First-principles data

When an O-on-S substitution (site 3 of 3) in wurtz-stannite GaCd2AgS4 (1 out of 16) is calculated with hybrid DFT (HSE06), the calculated widest band gap in the vicinity of the Fermi level is 2.135 eV and the calculated gap between the highest occupied and lowest unoccupied levels is 2.135 eV. Measurements on undoped GaCd2AgS4 (Pmn21) find a band gap of 2.28 eV (single crystal, 297 K, optical absorption edge).